cubic rubidium germanium iodide, pressurized to 1 GPa by HSE06@PBE → calculated minimum direct band gap 0.941 eV
barium tin titanium oxide Ba3Sn2TiO9 (P4/mmm), (100) in-plane biaxial strain of +1.6% by r2SCAN+rVV10 → directionally averaged hole effective mass (harmonic mean) 1.796 m_e
Mo (Im-3m) by PBEsol → density of states N(E) averaged over approximately EF ± 0.2 eV 0.618 states/eV per atom, Fermi velocity averaged over the Fermi surface 8.010 10⁵ m/s, polycrystalline shear modulus in the Voigt-Reuss-Hill approximation 127.0 GPa, E_VRH 330.8 GPa, stiffness matrix element C11 491.9 GPa, stiffness matrix element C12 172.4 GPa; vs experiment: shear modulus 122 GPa (bcc), Young's modulus 317 GPa (polycrystal, as-rolled), C11 440.8 GPa (bcc, single crystal, 298 K), C12 163 GPa (body-centered cubic, quoted earlier experiment)
BaY2CoO5 (Immm) by PBEsol → E_f -2.80 eV per atom
ZrGeSi4N8 (Pm), -3.6% biaxial strain in the (001) plane by PBE → strain energy 34.41 meV/atom, average in-plane stress (tensile positive) -13.13 GPa
antimony (Fm-3m) by PBE → volumetric mass density 7.370 g/cm³, average nearest-neighbor distance 3.385 Å, cell length a 4.788 Å, average of the 12 shortest interatomic distances from the Sb site 3.385 Å; vs experiment: a = 4.61 Å (diffraction); Sb (hexagonal, R-3m): density 6.69 g/cm³ (293 K)
lithium scandium selenide LiScSe2 (Imma) by LDA → effective mass of electrons 0.39 m_e
PbSiGe2 (P-4m2), uniaxial strain ε = -0.5% along [110] by PBEsol → mean transverse normal strain 0.158 %
TiTa2W2Cr intermetallic (C2/m) by PBEsol → shortest center-to-vertex distance in the Ti coordination polyhedron 2.534 Å, maximum distance from Ti to its first-shell neighbors 2.603 Å
NiAg intermetallic (R-3m), uniaxial ε_[0001] = +1.5%, ε⊥ = 0 by EAM (force field) (remark: without LO-TO splitting) → top zone-centre optical mode 211 cm⁻¹
Na3AsSe4 (I-43m) by PBEsol → compression modulus 23 GPa
WMoSSe3, two-dimensional structure by r2SCAN (remark: doubtful) → E_vac − E_CBM 3.67 eV
tin monosulfide (P6_3mc) by GW (G0W0 from PBE) → calculated energy band gap 0.91 eV; vs experiment: SnS (orthorhombic, Pnma): band gap 1.1 eV (approximate)
RbScOSe (Pmm2) by HSEsol → calculated energy band gap 1.33 eV
aluminium phosphate (I-4) by PBEsol → effective mass of electrons 0.56 m_e
barium strontium oxide BaSrO2 (P4/mmm), pressurized to 12 GPa by GW (G0W0 from PBE) → calculated energy band gap 3.08 eV
dicobalt boride (I4/mcm), (001) in-plane biaxial strain of +3% by PBE → atomic volume 8.9 Å³ per atom; vs experiment: unstrained Co2B (I4/mcm): volume 8.85 Å³/atom (diffraction)
GaBNP (P3m1), pressurized to 5 GPa by PBE → relative change in volume ΔV/V0 -2.988 %
YSeH (P-6m2), +1.5% biaxial strain in (0001), no Poisson relaxation by PBE → average nearest-neighbor distance 2.497 Å, shortest center-to-vertex distance in the Y coordination polyhedron 2.252 Å, maximum distance from Y to its first-shell neighbors 2.252 Å
Sn2CGe (R3m), -1% uniaxial strain along [1-100] by MACE-MPA-0 (machine-learned potential) → atomic volume 22.2 Å³ per atom
PtNiCu6 intermetallic (P4/mmm) by EAM (force field) → compression modulus 147 GPa
cadmium zinc fluoride CdZn3F8 (C2/m) by PBEsol → compression modulus 98 GPa
TiIn intermetallic (P-6m2) by r2SCAN (remark: doubtful) → energy relative to the CuPt-type phase -50.98 meV/atom
Nb7Pt6 intermetallic (R-3m) by SevenNet-0 (machine-learned potential) → E_f -0.44 eV per atom